Calculated properties

According to r2SCAN, AgAuCu2Co2Sn2 (space group Pmmm) (2 + 2 superlattice) has an atomic volume of 15 Å3/atom.
According to r2SCAN+rVV10, RhNiTa2 (space group P2/m) (4/4 SL) has an atomic volume of 15 Å3/atom.
At the HSE06 level, MgAs2 (space group I4122) shows an atomic volume of 24 Å3/atom.
At the r2SCAN level, TiKO3 (space group C2/m) shows an atomic volume of 12 Å3/atom.
At the PET-MAD-S 1.6 (machine-learned potential) level, Ga4In2AuCuLa2 (space group Pmm2) (1/1 SL) shows an atomic volume of 21 Å3/atom.
According to HSE06, SnCu5 (space group R32) has an atomic volume of 14 Å3/atom.
At the r2SCAN level, ScKO2 (space group P63/mmc) shows an atomic volume of 14 Å3/atom.
According to HSE06, CaSrGe2N2 (space group P4mm) (1/1 SL) has an atomic volume of 17 Å3/atom.
According to r2SCAN, Pt2SrGeSi (space group P4/nmm) has an atomic volume of 19 Å3/atom.
At the GFN1-xTB (tight binding) level, In3Ga3P4As2 (space group C222) (2 + 2 superlattice) shows an atomic volume of 24 Å3/atom.
According to Stillinger-Weber (force field), Zn5CdSe3S3 (space group R3) (1/1 SL) has an atomic volume of 22 Å3/atom.
According to PBEsol, GaAgPt2 (space group P4/mmm) has an atomic volume of 15 Å3/atom.
At the PBEsol level, B1 lead sulphide shows an atomic volume of 26 Å3/atom. Experiment gives PbS (Fm-3m) a volume of 26.15 Å³/atom (diffraction).
At the PBEsol level, MnCrB4 (space group P6/mmm) (2 + 2 superlattice) shows an atomic volume of 7 Å3/atom.
At the r2SCAN level, PbZr3 (space group P63/mmc) shows an atomic volume of 23 Å3/atom.
At the CHGNet 0.3.0 (machine-learned potential) level, CrInFBrCl (space group Pmmm) (3/3 SL) shows an atomic volume of 24 Å3/atom.
According to PBEsol, Al6RuFeLa2 (space group P4/mmm) (2/2 SL) has an atomic volume of 20 Å3/atom.
According to PET-OMAD-S (machine-learned potential), RuV3 (space group Cmcm) has an atomic volume of 13 Å3/atom.
According to PET-OMat-S (machine-learned potential), BiIn2Ni2Co2Sb (space group Pm) (2/2 SL) has an atomic volume of 18 Å3/atom.
At the PBEsol level, LaAuCuSn2 (space group P4/nmm) shows an atomic volume of 22 Å3/atom.
At the PBEsol level, InCu3 (space group Pm-3m) shows an atomic volume of 14 Å3/atom.
According to SevenNet-0 (machine-learned potential), In4CuNiCo2 (space group Pmm2) has an atomic volume of 16 Å3/atom.
According to PBEsol, AuAgK2Rb2P2 (space group Pm) (2/2 SL) has an atomic volume of 29 Å3/atom.
According to PBEsol, CdPd2W (space group R-3m) has an atomic volume of 16 Å3/atom.
At the PBEsol level, GaScYLaC (space group Pmm2) (2/2 SL) shows an atomic volume of 22 Å3/atom.
According to PBEsol, In2Cu2Mg4SrBa (space group P4mm) (2/2 SL) has an atomic volume of 25 Å3/atom.
According to HSE06, Zn2STe (space group I-42d) has an atomic volume of 24 Å3/atom.
According to HSE06, GaAlAgS3Br (space group Cm) (1/1 SL) has an atomic volume of 24 Å3/atom.
According to r2SCAN+rVV10, Ir4NiCoSi4 (space group P-3m1) (1/1 SL) has an atomic volume of 13 Å3/atom.
According to r2SCAN, PdNiCaGeSi (space group Pma2) (2/2 SL) has an atomic volume of 17 Å3/atom.
At the r2SCAN level, CrMn (space group P4/mmm) (3/3 SL) (remark: doubtful) shows an atomic volume of 14 Å3/atom.
According to PET-OMat-S (machine-learned potential), caesium manganese bromide (space group P63/mmc) (remark: not the ground state) has an atomic volume of 35 Å3/atom. In experiments on it, the volume is 32.76 Å³/atom (diffraction).